compound, space group, case, functional, remark, result, measured
tetragonal Hf5BN4, I4/m, 6 GPa, PET-MAD-S 1.6 (machine-learned potential), -, lowest optical phonon at the zone centre (negative if imaginary) 129.0 cm⁻¹, -
tetragonal Zr5RuAl4, P4/mmm, -, PET-MAD-S 1.6 (machine-learned potential), without LO-TO splitting, highest zone-center phonon 305 cm-1, -
hexagonal La3CoAl3Si2, P-62m, -, PET-OMat-S (machine-learned potential), -, lowest optical phonon at the zone centre (negative if imaginary) 99.38 cm⁻¹, -
Sr2CaO2ClBr, I4mm, -, DFT (PBEsol), -, formation energy -2.6 eV/atom, -
rhombohedral ordered Ga0.4Al0.6As, R3m, 4 GPa, DFT (PBEsol), -, static dielectric constant 12, -
rhombohedral Ga2Al3PBi4, R3m, -, DFT-LDA, -, calculated band gap 0.0 eV, -
tetragonal ordered InSb0.5As0.5, I-42d, -, PET-OMAD-S (machine-learned potential), -, volume 31 Å³/atom, -
Gd3Te2Se, P-3m1, -, LDA (VWN), not the ground state, density of states within about 0.2 eV of the Fermi level 1.812 states/eV per atom; spin polarisation near the Fermi level -74.08 %; largest spin moment on one atom 6.759 μB, -
Na2La4Ta2S11O, P1, at 6 GPa, r2SCAN meta-GGA, -, lattice constant a 6.233 Å; lattice constant b 7.098 Å; lattice constant c 9.388 Å; density 5.326 g/cm³; mean distance to the nearest neighbour 2.437 Å; shortest distance from La to its first shell of neighbours 2.487 Å, -
orthorhombic Sc2Ni2Pb, Immm, -, PET-OMat-S (machine-learned potential), without LO-TO splitting, highest zone-center phonon 259 cm-1, -
trigonal TaSi2C3, P3m1, -, WC, -, density of states within about 0.2 eV of the Fermi level 0.410 states/eV per atom, -
monoclinic Ba2CN2I2, C2/m, -, PET-OMAD-S (machine-learned potential), -, volume 29 Å³/atom, -
rhombohedral BaLa2Ir, R3m, -, DFT-LDA, -, volume 37 Å³/atom, -
cubic ZrPtNi4, F-43m, -, DFT-LDA, -, density of states within about 0.2 eV of the Fermi level 1.024 states/eV per atom, -
tetragonal TaZr2, I4/mmm, -, DFT (PBEsol), -, "density of states within about 0.2 eV of the Fermi level 1.589 states/eV per atom; Drude plasma energy (mean over directions) 5.818 eV; Drude plasma energy (in the basal plane) 5.490 eV; Drude plasma energy (along c) 6.425 eV; resistivity times mean free path, ρλ (mean over directions) 6.528 10⁻¹⁶ Ω m²; resistivity times mean free path, ρλ (in the basal plane) 7.269 10⁻¹⁶ Ω m²", -
tetragonal AgCu4, I4/m, -, r2SCAN meta-GGA, -, lowest optical phonon at the zone centre (negative if imaginary) 128.1 cm⁻¹, -
tetragonal TiNb2Ga, P42/mmc, -, MACE-MPA-0 (machine-learned potential), -, lowest optical phonon at the zone centre (negative if imaginary) 96.84 cm⁻¹, -
tetragonal BaYNO, P4/mmm, -, DFT-LDA, -, lowest optical phonon at the zone centre (negative if imaginary) -333.6 cm⁻¹, -
rhombohedral ordered In0.2Al0.8Sb0.2As0.8, R3m, -, r2SCAN meta-GGA, -, hole mass (harmonic mean over directions) 0.269 m_e, -
orthorhombic Ru3PtAl4, Pmmm, -, PET-OMat-S (machine-learned potential), -, formation energy -0.8 eV/atom, -
rhombohedral PtAl4, R-3m, -, BEEF-vdW, -, "density of states within about 0.2 eV of the Fermi level 0.386 states/eV per atom; Drude plasma energy (mean over directions) 7.537 eV; Drude plasma energy (in the basal plane) 7.616 eV; Drude plasma energy (along c) 7.378 eV; resistivity times mean free path, ρλ (mean over directions) 8.905 10⁻¹⁶ Ω m²; resistivity times mean free path, ρλ (in the basal plane) 9.022 10⁻¹⁶ Ω m²", -
MgCuInS3, Cm, -, MACE-MPA-0 (machine-learned potential), -, bulk modulus 59 GPa, -
Ba2InO3Br, P4/nmm, -, r2SCAN meta-GGA, -, static dielectric constant 20, -
RuAl3, P-3m1, -, vdW-DF-cx, -, density of states within about 0.2 eV of the Fermi level 0.562 states/eV per atom, -
CuAl2S3Br, Cm, -, DD-PBE0, -, calculated band gap 3.5 eV, -
GaPOS3, P1, -, HSE06 hybrid DFT, doubtful, hole mass (harmonic mean over directions) 1.516 m_e, -
cubic CaIn2S4, Fd-3m, -, HSE06 hybrid DFT, doubtful: it includes the strain energy of another functional's geometry, formation energy -1.1 eV/atom, -
Rh2CuAl3, P4/mmm, -, DFT (PBEsol), without LO-TO splitting, highest zone-center phonon 377 cm-1, -
rhombohedral RbAlIn2I6, R3, -, PET-MAD-S 1.6 (machine-learned potential), -, formation energy -0.9 eV/atom, -
trigonal Cu2In2Sn, P-3m1, -, HSE06 hybrid DFT, -, density of states within about 0.2 eV of the Fermi level 0.283 states/eV per atom, -
cubic TiF3, Pm-3m, -, MS1, -, volume 15 Å³/atom, TiF3 (R-3c): volume = 14.53 Å³/atom (diffraction)
hcp Cd, -, uniaxially strained by -2.25% along [11-20], r2SCAN meta-GGA, doubtful, mean Fermi velocity 14.70 10⁵ m/s, -